First-principles data

## Cu (space group Fm-3m), -2% uniaxial strain along [001]
HISS results
calculated E_gap: 0.00 eV
measured: unstrained Cu (Fm-3m): band gap = 0 eV (a metal, no gap)

## Ruddlesden-Popper Ba₂SnO₄ (space group I4/mmm), uniaxial [001] strain of -1%
HSE06 results
mean lateral strain ε_lat: 0.294 %

## In4AlPSb4 (space group R3m)
MS-B86bl results
calculated E_gap: 0.00 eV

## kesterite Cu₂ZnSnSe₄, (100) biaxial strain, ε = +1%
vdW-DF3-opt1 results
wavenumber of the lowest-lying optical phonon at the Brillouin zone centre (negative if imaginary): 56.71 cm^-1

## Hf₂WPd (space group P4/mmm), uniaxial [110] strain of +3%
HSE06 results
cell volume per atom: 18.5 Å³ per atom

## Mo₂GaC (space group P-6m2)
PET-OMAD-S (machine-learned potential) results
wavenumber of the lowest-lying optical phonon at the Brillouin zone centre (negative if imaginary): 107.8 cm^-1

## CeCuOS (space group P4/nmm)
PBEsol results
N(E) within ~0.2 eV of EF: 1.542 states/eV per atom
spin polarization near the Fermi level: 95.00 %
maximum atom-resolved spin moment: 0.776 μB

## MgPb₂SSe₂ (space group Cmc2₁)
PET-MAD-S 1.6 (machine-learned potential) results
E_form: -0.93 eV per atom